DFT results

compound; symmetry; system; method; remark; theoretical band gap [eV]; lab value
monoclinic TeCl4; C2/c, monoclinic; -; HSEsol; -; 4.03; -
K3Cu3Th2S7; Cmcm; on the r2SCAN structure; DD-RSH-CAM with spin-orbit coupling; -; 3.11; optical gap 2.49 eV (at an unstated temperature, by optical spectroscopy)
santarosaite (CuB2O4); -; -; r2SCANh; -; 2.95; "optical gap 3.8 eV (onset of charge-transfer absorption; weaker crystal-field absorption at 1.35-2.5 eV)"
orthorhombic BiO4I; Pca2_1, orthorhombic; -; MS2; -; 2.56; optical gap 3.2 eV (powder, indirect, hydrothermal 24 h, 30 nm crystallites, diffuse reflectance Tauc plot)
vacancy-ordered double perovskite Cs2TeBr6; Fm-3m; -; r2SCAN-L; -; 2.08; optical gap 2.68 eV (powder, UV-visible absorption)
Li2SiO3; Cmc21; on the r2SCAN structure; PBE0; -; 7.92; -
orthorhombic ScPrO3; Pnma, orthorhombic; r2SCAN-optimized structure; an optimally tuned hybrid; 4f levels left out; 6.69; band gap 4.74 eV
jeppeite (Ti6K2O13); -; r2SCAN-optimized structure; DD-r2SCANH; -; 5.17; band gap 3.5 eV (powder)
monoclinic KSi2P3; C2/c, monoclinic; -; revPBE+D3; -; 1.03; -
orthorhombic Sn3HgCs2S8; P2_12_12_1, orthorhombic; -; r²SCAN; -; 2.15; band gap 2.72 eV (orthorhombic)
rock-salt CrN; Fm-3m, cubic; r2SCAN-optimized structure; B3LYP; -; 1.72; -
cubic MoAg2O4; -; r2SCAN-optimized structure; r2SCAN with spin-orbit coupling; -; 2.34; optical gap 3.38 eV (the highest of five samples, the lowest being 3.30 eV, at an unstated temperature, by diffuse reflectance, on a powder)
beta-GeTe; -; -; LDA; -; 0.16; GeTe (amorphous): optical gap 0.7 eV (amorphous)
AlCl3; C2/m; -; vdW-DF2; -; 4.72; -
monoclinic MnCoNiLi3O6; C2, monoclinic; -; GGA-PBE; -; 0.95; -
tetragonal VYbO4; I4_1/amd, tetragonal; -; BLYP; -; 0.00; band gap 3.79 eV (optical absorption)
cyanospinel K2ZnC4N4; -; -; rVV10; -; 5.94; -
orthorhombic IrS2; Pnma, orthorhombic; -; r2SCAN+rVV10, corrected for spin-orbit coupling; -; 0.63; optical gap 0.9 eV (300 K, direct)
NiTa2O6; P42/mnm; on the r2SCAN+U structure; r2SCANh; -; 4.10; -
LaCuOS; P4/nmm; -; B3LYP; -; 3.21; band gap 3.1 eV (ZrCuSiAs type)
monoclinic BiVO8Se2; P2_1/c, monoclinic; r2SCAN-optimized structure; r2SCANh; -; 3.25; -
2H-WSe2; P63/mmc; -; B3LYP; it relaxed far from the starting structure; 2.19; band gap 1.2 eV (n-type)
CsBa2SnS4Cl; P21/c; on the r2SCAN+rVV10 structure; G0W0@r2SCAN; -; 4.51; CsBa2SnS4Cl (α, monoclinic): band gap 2.6 eV
wolframite TaInO4; -; r2SCAN-optimized structure; DD-r2SCANH with spin-orbit coupling; -; 6.21; -